Mg6CdHf(BO3)6 (R-3) | DFT-r2SCAN | E_form: -2.74 eV per atom
tetragonal sodium cobalt pyrophosphate (P4̄2₁m) | r²SCAN+U | total magnetic moment per atom: 0.00 μB/atom
trigonal Ag₈ZnAl₇O₁₆ (P3̄m1) | r²SCANh | largest atom-resolved magnetic moment: 0.09 μ_B | μ_0M_s: 0.03 T
Bi2Ga4O9 (Pbam) | DFT-PBEsol | compression modulus: 94 GPa [observed: bulk modulus 102 GPa (synchrotron powder XRD in diamond anvil cell)]
cubic In₃₂AsP₃₁ (P4̄3m), (221) facet | r²SCAN+rVV10 (remark: may be polar) | surface energy σ: 1.11 J m-2
orthorhombic GdV₂O₄ (Pnma) | DFT-HSE06 | total magnetic moment per atom: 0.00 μB/atom
cubic NdNiSb (F4̄3m) | DFT-r2SCAN (remark: 4f moments left out) | total magnetic moment per atom: 0.00 μB/atom
hexagonal Mo₂Ga₂C (P6₃/mmc) | DFT-PBEsol | average volume per atom: 14.2 Å³/atom
tetragonal BaCu₈As₄ (I4/m), (110) facet | RPBE | RPBE-calculated adsorption energy E_ads for OH: -0.41 eV | Cl adsorption energy (RPBE): -1.47 eV | RPBE-calculated ΔE_ads(Cl) − ΔE_ads(OH): -1.052 eV
HgGaAlO4 (Imma) | DFT-r2SCAN | E_form: -1.97 eV per atom
PrPdHg (P-62m) | DFT-r2SCAN | E_form: -0.75 eV per atom
rhombohedral Zr₁₂Nb₄C₁₅Cl (R3m), spin polarisation off | DFT-r2SCAN | E_form: -0.90 eV per atom
tetragonal Mn₃FeAl₄ (P4/mmm) | r²SCAN, from the Fermi surface | average plasma frequency: 3.66 eV
tetragonal Ba₂AgAl₇ (P4̄m2) | DFT-r2SCAN | shear modulus of elasticity: 32 GPa | Young's modulus: 80 GPa
vysotskite (palladium sulfide) (P4₂/m) | DFT-r2SCAN | density ρ: 6.61 g cm⁻³ | energy relative to competing phases: -130 meV per atom | cohesive energy Ec: 3.98 eV per atom [observed: density 6.6 g/cm³ (B34), cohesive energy 724 kJ/mol, or 3.75 eV per atom (heats of formation)]
cubic Zr₄BN₃ (Pm3̄m), dilute W impurity | DFT-r2SCAN | ΔH_sol(W): 2.68 eV | ΔH_sol(W) at saturation: 2.70 eV | lattice volume change per dissolved tungsten atom: -5.9 Å3